Calculated properties

crystal  space group  case  measured  theory  remark  result
SiGe3  R3m  +1.5% biaxial strain in the (0001) plane  -  r2SCAN50  -  calculated E_g^dir 2.797 eV; energy relative to the unstrained structure 6.713 meV per atom; average in-plane stress (tensile positive) 3.267 GPa
trigonal ordered Cd0.5Zn0.5S  P3m1, trigonal  (0001) in-plane biaxial strain of +2%  -  PBEsol  -  calculated E_g^dir 1.312 eV
monoclinic ordered BeHg0.5Zn0.5S2  Cm, monoclinic  -  -  DD-RSH-CAM  -  calculated E_g^dir 3.311 eV
monoclinic Cu2ZnSiS2Te2  C2, monoclinic  (001) in-plane biaxial strain of -1.5%  -  DD-r2SCANH  -  calculated E_g^dir 1.831 eV
Cd3Mg2SSe4  R3m  -  -  HISS  -  calculated E_g^dir 2.401 eV; direction-averaged hole mass m_h (harmonic mean) 0.455 m0
rhombohedral RbScTe2  R-3m, rhombohedral  +1% axial strain in the [1-100] direction  -  LDA  -  calculated E_g^dir 1.146 eV
CoSb2-type iridium pernitride  -  +1.2% axial strain in the [010] direction  -  SCAN+rVV10  -  calculated E_g^dir 1.205 eV
Lu3ScSe3O4  Amm2  -  -  rev-vdW-DF2  doubtful: the k-mesh, or the interpolation on it, may be too coarse  calculated E_g^dir 0.767 eV
orthorhombic ScCuHfS4  Imma, orthorhombic  -  -  PBE0+SOC  -  calculated E_g^dir 1.554 eV
rhombohedral NaZnCl3  R-3, rhombohedral  fixed NaMnCl3 cell  -  HISS  -  calculated E_g^dir 6.247 eV
stannite Cu2HgSiTe4  I-42m  +1.6% uniaxial strain along [100], other dimensions held  -  GW (G₀W₀@r2SCAN)  -  calculated E_g^dir 0.441 eV
monoclinic KRbMg3GeP4  P2, monoclinic  -  -  HSE06  -  calculated E_g^dir 2.031 eV
rhombohedral NaAlS2  R-3m, rhombohedral  -  -  SCAN  -  calculated E_g^dir 3.634 eV
trigonal CsMgBiBr6  P312, trigonal  -  -  HSE06  -  calculated E_g^dir 4.437 eV
monoclinic Cd2OS  Cm, monoclinic  -  -  r2SCAN0  -  calculated E_g^dir 2.085 eV
orthorhombic ordered PbSe0.6Te0.4  Immm, orthorhombic  at p = 1 GPa  -  HSE06  -  calculated E_g^dir 0.732 eV
tetragonal CuInTe2 (copper indium telluride)  I-42d, tetragonal  uniaxial [100] strain of -3%, laterally clamped  unstrained CuInTe2 (I-42d): band gap = 0.95 eV  HSE06  -  calculated E_g^dir 1.048 eV; energy relative to the unstrained structure 5.596 meV per atom; axial stress under uniaxial loading (tensile positive) -1.996 GPa
defect chalcopyrite magnesium gallium selenide  -  -  band gap = 2.96 eV (defect chalcopyrite-like, tetragonal, powder, 300 K, UV-Vis-NIR diffuse reflectance)  DD-r2SCANH  -  calculated E_g^dir 3.408 eV
Ga4BAs5  R3m  -  -  HSE06  -  calculated E_g^dir 0.636 eV; direction-averaged hole mass m_h (harmonic mean) 0.144 m0
rhombohedral Pb2Zn3S2Te3  R3m, rhombohedral  -  -  TASK  -  calculated E_g^dir 1.314 eV
tetragonal Ba2GeTe2F2  P-4m2, tetragonal  -  -  HSE06  -  calculated E_g^dir 1.725 eV
3C-silicon carbide  F-43m, cubic  (111) in-plane biaxial strain of -0.5%  unstrained SiC (3C, F-43m): smallest direct gap = 6.0 eV (298 K)  CAM-B3LYP  -  calculated E_g^dir 9.128 eV; energy relative to the unstrained structure 1.133 meV per atom; average in-plane stress (tensile positive) -3.285 GPa
trigonal LiTlRuH6  P312, trigonal  -  -  WC  -  calculated E_g^dir 1.403 eV
rhombohedral In4Al3NP6  R3m, rhombohedral  -  -  mTASK  -  calculated E_g^dir 0.925 eV